When AlRe6Ge (Pm-3) is calculated with r2SCAN meta-GGA, the atomic volume is 14.6 Å3/atom. When Cd3SnSeTe3 (P4/mmm) is calculated with HSEsol, the atomic volume is 26.8 Å3/atom. When Sn2Si2Ge (R3m) (-1.6% uniaxial strain along [0001]) is calculated with optB88-vdW, the atomic volume is 27.1 Å3/atom. We ran SOGGA on Au2CuTa4 (Cmmm) and found that its atomic volume is 16.4 Å3/atom. We ran HSE06 hybrid DFT on CuCoRuW (Pmmm) and found that its atomic volume is 12.6 Å3/atom. We ran DFT (PBEsol) on PdTiTe4 (P-3m1) and found that its atomic volume is 25.2 Å3/atom. When TaSi2 (Fddd) is calculated with SCAN+rVV10, the atomic volume is 14.3 Å3/atom. As measured, TaSi2 (P6422) has a volume of 14.47 Å³/atom (diffraction). We ran r2SCAN meta-GGA on Pt3Zr3Ge2C (I-4m2) and found that its atomic volume is 18.6 Å3/atom. We ran DFT (PBEsol) on TiSi2C3 (I-4m2) (-0.75% uniaxial strain along [001]) and found that its atomic volume is 11.1 Å3/atom. When NaLiCl2 (Amm2) is calculated with PET-OMat-S (machine-learned potential), the atomic volume is 24.4 Å3/atom. When Cu3Ni3Ru3Nb2Ta (P-1) is calculated with N12, the atomic volume is 13.1 Å3/atom. We ran HSEsol on Ni3Ru2 (C2/m) (remark: doubtful) and found that its atomic volume is 12.0 Å3/atom. We ran r2SCAN meta-GGA on CuNiCo (Imm2) and found that its atomic volume is 10.9 Å3/atom. We ran DFT-LDA on BiSBr (P21/m) and found that its atomic volume is 29.2 Å3/atom. In experiments on BiSBr (Pnma), the volume is 26.00 Å³/atom (diffraction). When CoMo4P (I422) is calculated with HSE06 hybrid DFT, the atomic volume is 13.6 Å3/atom. When B19 PtV (-1.6% uniaxial strain along [010]) is calculated with r2SCAN meta-GGA, the atomic volume is 13.9 Å3/atom. As measured, unstrained PtV (P4/mmm) has a volume of 14.08 Å³/atom (diffraction). We ran DFT (PBEsol) on Ga5N3As2 (R3m) and found that its atomic volume is 15.4 Å3/atom. When MgBaO2 (P3_121) is calculated with optPBE-vdW, the atomic volume is 17.3 Å3/atom. When ZnNb3 (Pm-3n) is calculated with PET-OMat-S (machine-learned potential), the atomic volume is 17.4 Å3/atom. We ran SevenNet-l3i5 (machine-learned potential) on Ti2Hf2CN3 (P3m1) and found that its atomic volume is 11.0 Å3/atom. When Nb2Ba2O7 (C2/m) (at 12 GPa) is calculated with AM05, the atomic volume is 14.0 Å3/atom. When Al2GaBP4 (Amm2) is calculated with DFT-LDA, the atomic volume is 17.6 Å3/atom. We ran r2SCAN meta-GGA on beta-W (-0.75% biaxial strain in the (001) plane) and found that its atomic volume is 15.9 Å3/atom. Experimentally, unstrained W (Pm-3n) has a volume of 16.42 Å³/atom (diffraction). We ran r2SCAN meta-GGA on BaPd2Al (Pmmn) and found that its atomic volume is 23.9 Å3/atom. We ran DFT (PBEsol) on AuV (P4/nmm) (at 8 GPa) and found that its atomic volume is 14.5 Å3/atom. We ran rMS-RPBEl on ZnY3 (P4/mmm) and found that its atomic volume is 28.6 Å3/atom. We ran LAK on C15 Cr2Ta (-2% uniaxial strain along [111]) and found that its atomic volume is 14.0 Å3/atom. When unstrained Cr2Ta (P63/mmc) is measured, the volume is 14.11 Å³/atom (diffraction). We ran HSE06 hybrid DFT on GeHf2Te3 (P-3m1) and found that its atomic volume is 25.5 Å3/atom. When half-Heusler IrTiAs (F-43m) (at 4 GPa) is calculated with PET-OMAD-S (machine-learned potential), the atomic volume is 16.6 Å3/atom. When Ga4BAs5 (R3m) (+1% uniaxial strain along [11-20]) is calculated with MACE-MPA-0 (machine-learned potential), the atomic volume is 21.9 Å3/atom. We ran mBEEF on AlNi2Mg (P4/mmm) and found that its atomic volume is 12.6 Å3/atom. When Ti3O (Cmmm) is calculated with optPBE-vdW, the atomic volume is 13.6 Å3/atom. In the lab, Ti3O (P-31c) shows a volume of 13.72 Å³/atom (diffraction).